First-principles data

PBEsol predicts that InBi (indium bismuthide) (No. 129) ((100) biaxial strain, ε = -3.6%) has an atomic volume of 28.5 Å³/atom. As measured, unstrained InBi (P4/nmm) has a volume of 29.88 Å³/atom (diffraction).
TPSS gives SnNbBa2O6 (No. 123) a theoretical E_gap of 0.00 eV.
r2SCAN predicts that MnAl (manganese aluminum) (No. 123) (uniaxially strained by -1.5% along [110]) has an average DOS within approximately ±0.2 eV of the Fermi level of 0.503 states/eV per atom, a mean Fermi velocity ⟨vF⟩ of 5.429 10⁵ m/s, a spin polarization near the Fermi level of -43.94 %, a maximum spin magnetic moment on a single atom of 2.723 μB, a ΔE vs. the undeformed cell of 1.800 meV/atom and a uniaxial stress (+ tensile, − compressive) of -2.645 GPa. When unstrained MnAl (τ, P4/mmm) is measured, the ordered moment is 1.94 μB (for Mn).
HSE06 gives Bi4SeS (No. 164) a theoretical E_gap of 0.00 eV.
r2SCAN predicts that SnGaIrCa (No. 36) has an a-axis length of 4.274 Å, a b of 10.61 Å, a lattice parameter c of 7.283 Å, a crystal density of 8.462 g/cc, a nearest-neighbor distance averaged over all atoms of 2.722 Å and a min. Ga–1NN distance of 2.609 Å.
PBEsol gives In5Ag (No. 65) (under biaxial strain of +1.6% in the (100) plane, other dimensions fixed) a theoretical E_gap of 0.00 eV.
WC gives GaAlBAs3 (Cm) (on the lattice of GaAlBP3) a theoretical Eg (direct) of 0.733 eV.
PBEsol gives Ga2SrBa (No. 5) an atomic volume of 35.7 Å³/atom.
r2SCAN gives Mn3TaZr2 (No. 123) (uniaxially strained by +0.8% along [001]) a theoretical E_gap of 0.00 eV.
GW (G0W0 from HSE06) predicts that chalcopyrite zinc silicon arsenide has a theoretical E_gap of 1.88 eV. As measured, ZnSiAs2 (I-42d) has a band gap of 1.7 eV (chalcopyrite, 300 K, direct).
HISS predicts that Sn4PbSiN2 (P2/m) has an average DOS within approximately ±0.2 eV of the Fermi level of 0.337 states/eV per atom.
r2SCAN gives TiHfSr2Se6 (No. 99) (under 0.5 GPa pressure) an a-axis length of 5.094 Å, a lattice parameter c of 10.27 Å, a crystal density of 5.455 g/cc, a nearest-neighbor distance averaged over all atoms of 2.666 Å, a min. Hf–1NN distance of 2.494 Å and a maximum first-shell bond length around hafnium of 2.755 Å.
r2SCAN+rVV10 predicts that Ge2SSe (No. 31) ((010) biaxial strain, ε = -0.8%) has a conduction-band effective mass of 0.30 m0.
PBEsol predicts that Cd4CuO5 (I4/m) has a formation energy from the elements of -0.91 eV/atom.
r2SCAN gives Ag3Sn (P63/mmc) a formation energy from the elements of 0.02 eV/atom. Experiment gives Ag3Sn (Pmmn) a formation enthalpy of -0.0435 eV/atom (298 K).
WC predicts that perovskite potassium nickel trifluoride ((001) biaxial strain, ε = -0.75%) has a maximum spin magnetic moment on a single atom of 1.542 μB. In experiments on unstrained KNiF3 (cubic, Pm-3m), the ordered moment is 2.2 μB (for Ni, 4.2 K).